Calculated properties

compound; space group; system; experimental value; theory; remark; result
SrHfSb2Te2; P4mm, #99; -; -; GGA-PBE; -; lowest zone-centre optic mode frequency (negative when imaginary) 44.56 1/cm
barium strontium manganese oxide (Ba3Sr2Mn5O14); P-3m1, #164; -; -; r²SCAN; -; net spin moment 0.71 Bohr magnetons per atom
AgCrS2 (silver chromium disulfide); R3m, #160; biaxially strained by +2% in the (0001) plane, cell otherwise fixed; -; PET-OMat-S (machine-learned potential); -; "strain energy 6.706 meV atom⁻¹; ⟨σ∥⟩ (tension positive) 2.804 GPa"
BiFeO3 (BFO); R3c, #161; biaxially strained by +1.5% in the (0001) plane, cell otherwise fixed; -; GGA-PBEsol; "not the ground state; doubtful"; strain energy 4.596 meV atom⁻¹
orthorhombic copper germanium selenide; Imm2, #44; -; -; r²SCAN; -; maximum first-shell bond length around germanium 2.505 Å
tin platinum telluride (SnPtTe4); -; isolated sheet; -; HSE06; -; theoretical E_gap 0.40 eV
PdTe2 (palladium ditelluride); P-3m1, #164; -; -; PBE+D3(BJ); -; "orientation-averaged ρλ product 12.06 10⁻¹⁶ Ω m²; basal-plane resistivity scaling figure of merit (ρ0λ) 11.73 10⁻¹⁶ Ω m²; c-axis resistivity scaling figure of merit (ρ0λ) 12.78 10⁻¹⁶ Ω m²; Poisson's ratio (Voigt–Reuss–Hill average) 0.309; longitudinal acoustic velocity (polycrystalline average) 3.702 km/s; vt (polycrystal) 1.945 km/s"
intermetallic Mn3Co3Sn2; P-4m2, #115; biaxially strained by -2.4% in the (001) plane, cell otherwise fixed; -; MACE-MPA-0 (machine-learned potential); -; "strain energy 14.48 meV atom⁻¹; ⟨σ∥⟩ (tension positive) -7.409 GPa"
CdSiN2; R3m, #160; -; -; LDA; -; V/N 11.7 Å^3/atom
MgLi2SiO4; P-3m1, #164; -; MgLi2SiO4 (P21/c): volume = 10.51 Å³/atom (diffraction); rigid-ion Morse (force field); -; V/N 11.1 Å^3/atom
tetragonal Ruddlesden-Popper Sr3Hf2O7; I4/mmm, #139; under an applied pressure of 10 GPa; -; HSE06; -; theoretical lowest direct band-gap energy E_dir 5.483 eV
cubic strontium hafnium oxide; Pm-3m, #221; -; SrHfO3 (Pnma): formation enthalpy = -426.26 kcal/mol, or -3.6969 eV/atom (298 K); WC; doubtful: it includes the strain energy of another functional's geometry; formation energy -3.40 eV per atom
wurtzite InN; P63mc; +2.25% shear strain between [11-20] and [0001]; -; GFN1-xTB (tight binding); -; "strain energy 0.631 meV atom⁻¹; stress in shear 0.518 GPa"
magnesium hafnium oxide (Mg3Hf2O7); Cmc21, #36; -; -; r²SCAN; -; "density ρ 6.724 g/cm³; mean nearest-neighbor separation 2.015 Å; a 18.49 Å; b lattice parameter 5.324 Å; lattice parameter c 5.437 Å; mean distance between the hafnium site and the 6 closest atoms 2.076 Å"
strontium cerium copper oxide (SrCeCuO4); I4mm, #107; -; -; LAK; doubtful; average DOS within approximately ±0.2 eV of the Fermi level 0.520 states/eV per atom
intermetallic PtCoNi2; R3m, #160; -; -; GGA-PBE; -; "intraband plasma energy for polarisation parallel to the c axis 5.029 eV; orientation-averaged ρλ product 5.907 10⁻¹⁶ Ω m²; basal-plane resistivity scaling figure of merit (ρ0λ) 4.998 10⁻¹⁶ Ω m²; c-axis resistivity scaling figure of merit (ρ0λ) 9.284 10⁻¹⁶ Ω m²"
rubidium lithium manganese oxide (RbLiMnO3); Cmcm, #63; -; -; PBE+U; -; theoretical gap between occupied and unoccupied bands at the sampled k-points (may overestimate the band gap, reported as 0 below 0.1 eV) 0.98 eV
intermetallic RuFe2Pt; P4/mmm, #123; -; -; SevenNet-0 (machine-learned potential); not the ground state; formation energy -0.01 eV per atom
intermetallic Al2Pb; I4/mmm, #139; -; -; PET-OMAD-S (machine-learned potential); doubtful: it relaxed to a cell whose proportions differ from the given one's by over 8%; formation energy 0.22 eV per atom
rutile hafnium dioxide; -; TiO2 (rutile) type input geometry; HfO2 (P21/c): volume = 11.53 Å³/atom (diffraction); GGA-PBE; -; V/N 12.8 Å^3/atom
CdI2 (cadmium(II) iodide); -; isolated sheet, in-plane strain: +2%, biaxial; -; r²SCAN; doubtful; directional harmonic mean hole mass ⟨1/mh*⟩⁻¹ 0.666 m0
Mg2ZnO3; P-6m2; +0.5% biaxial strain in the (0001) plane; -; mBJ; -; theoretical lowest direct band-gap energy E_dir 4.220 eV
titanium platinum silicide (TiPtSi); F-43m, #216; -; -; GGA-PBEsol; -; V/N 16.6 Å^3/atom
lead hafnium tin oxide (Pb2HfSnO6); C2/m, #12; -; -; LAK; -; directional harmonic mean hole mass ⟨1/mh*⟩⁻¹ 1.088 m0